intermetallic Sc2Co3Pd3 (space group P63/mmc, #194)
functional: DFT-PBE
volume: 14.7 Å³ per atom

BaLaAuSi3 (space group Amm2)
functional: DFT (LDA)
volume: 23.1 Å³ per atom

Ge2SbInTe5 (space group P3m1)
functional: rVV10
volume: 31.0 Å³ per atom

WTiCSi (space group R3m, #160)
functional: DFT-r2SCAN
volume: 13.0 Å³ per atom

ordered InP0.375As0.625 (space group P2, #3)
functional: DFT-PBEsol
volume: 27.2 Å³ per atom

ZrGeO4 (space group I-4m2, #119), P = 6 GPa
functional: DFT-PBEsol
volume: 12.0 Å³ per atom
expt.: ZrGeO4 (I41/a) at ambient pressure: volume = 10.41 Å³/atom (diffraction)

scandium indium oxide ScIn3O6 (space group R3, #146), +1% uniaxial strain parallel to [11-20]
functional: MACE-MPA-0 (machine-learned potential)
volume: 13.0 Å³ per atom

GaAl2 (space group P-3m1)
functional: DFT-r2SCAN
volume: 16.4 Å³ per atom

defect chalcopyrite HgGa2Se4 (space group I-4, #82)
functional: DFT-r2SCAN
volume: 26.2 Å³ per atom

PtCoOSe (space group R3m, #160), +0.75% uniaxial strain parallel to [1-100]
functional: DFT-PBE
volume: 14.3 Å³ per atom

BaAg2ZrTe4 (space group Cmm2), +1% uniaxial strain along [100]
functional: DFT-PBE
volume: 35.7 Å³ per atom

intermetallic MnFeCoNi (space group Pmm2, #25)
functional: DFT-PBEsol
volume: 10.3 Å³ per atom

Ba4BiAsSb2O12 (space group I4/mmm)
functional: DFT-PBEsol
volume: 14.7 Å³ per atom

tantalum tungsten carbide Ta5W2C7 (space group R-3m, #166), P = 2.5 GPa
functional: DFT-PBE
volume: 10.9 Å³ per atom

WNb2Mo3Co7 (space group R3m)
functional: DFT-r2SCAN
remark: doubtful
volume: 13.2 Å³ per atom

thorium oxide ThO2 (space group Fm-3m, #225)
functional: DFT-PBEsol
volume: 14.3 Å³ per atom
expt.: volume = 14.63 Å³/atom (diffraction)